Within r2SCAN, SrMoFe (space group Imma) is found to have a volume per atom of 21 Å³ per atom. Within r²SCAN+rVV10, Sc2SnTe5 (space group P-1) is found to have a volume per atom of 31 Å³ per atom. Bi₂CrS₄ (space group Pnma) was studied in r²SCAN+rVV10, where its volume per atom equals 23 Å³ per atom. Within r2SCAN, CrRu₄Ga₃ (space group I4/mmm) is found to have a volume per atom of 13 Å³ per atom. Within r2SCAN, BeB₂C₂ (space group P-3m1) is found to have a volume per atom of 8 Å³ per atom. Ba₂CaMnSe₄ (space group P2₁/m) was studied in r2SCAN, where its volume per atom equals 30 Å³ per atom. Within r2SCAN, KBaSb (space group F-43m) is found to have a volume per atom of 47 Å³ per atom. Within r2SCAN, Fe4Al2O9 (space group P-3c1) is found to have a volume per atom of 10 Å³ per atom. BaRuF6 (space group R-3) was studied in r2SCAN, where its volume per atom equals 14 Å³ per atom. Within r2SCAN, CoMnO₃(OH) (space group Pmn2₁) is found to have a volume per atom of 8 Å³ per atom. Co₂Fe₆VO₈(PO₄)₃ (space group Pm) was studied in r²SCAN+U, where its volume per atom equals 11 Å³ per atom. Within r2SCAN, Mg₂InO₄ (space group P1) is found to have a volume per atom of 11 Å³ per atom. W2Ge (space group P4/mmm) was studied in r2SCAN, where its volume per atom equals 15 Å³ per atom. Within r2SCAN, Tl₂MoO₆ (space group C2/c) is found to have a volume per atom of 13 Å³ per atom. Within r2SCAN, Cr₃Mn₃In₂ (space group P4/mmm) is found to have a volume per atom of 16 Å³ per atom. Within r2SCAN, V₇W₂Ge (space group Cmmm) is found to have a volume per atom of 14 Å³ per atom. Rh2InSb (space group Pmn21) was studied in r2SCAN, where its volume per atom equals 19 Å³ per atom. Measurements on TaN (P6/mmm) find a volume of 11.31 Å³/atom (diffraction). cubic TaN was studied in r2SCAN, where its volume per atom equals 11 Å³ per atom. Ca₂Cu₃ZnMn₂Se₈ (space group Cm) was studied in r2SCAN, where its volume per atom equals 23 Å³ per atom. Within r²SCAN+U, SrBiCdFeO₆ (space group P2₁) is found to have a volume per atom of 13 Å³ per atom. Pt₂In₂Te₅ (space group P3m1) was studied in r²SCAN+rVV10, where its volume per atom equals 26 Å³ per atom. Within r2SCAN, Fe4Rh3Pt (space group I4/mmm) is found to have a volume per atom of 13 Å³ per atom. Na3AlOs2Si2O12 (space group I41/acd) was studied in r2SCAN, where its volume per atom equals 11 Å³ per atom. Within r²SCAN+rVV10, Zn₂ZrS₄ (space group P3m1) is found to have a volume per atom of 21 Å³ per atom. Within r2SCAN, Ag2HfSiO5 (space group Pm) is found to have a volume per atom of 13 Å³ per atom. CoGeNS₂ (space group P-3) was studied in r²SCAN+rVV10, where its volume per atom equals 13 Å³ per atom. Experiment gives Fe3Ge (P63/mmc) a volume of 12.21 Å³/atom (diffraction). D03 Fe₃Ge was studied in r2SCAN, where its volume per atom equals 12 Å³ per atom. MnFe2IrO6 (space group R3) was studied in r²SCAN+U, where its volume per atom equals 11 Å³ per atom. Ga₄VO₈ (space group C2/m) was studied in r²SCAN+U, where its volume per atom equals 11 Å³ per atom. Within r2SCAN, Co₄Pd₆Pt₄Be (space group I4/mmm) is found to have a volume per atom of 14 Å³ per atom. Within r²SCAN+U+rVV10, NiZrSnO₆ (space group Pna2₁) is found to have a volume per atom of 11 Å³ per atom. Sn₃O₅ (space group Pmn2₁) was studied in r²SCAN+rVV10, where its volume per atom equals 14 Å³ per atom.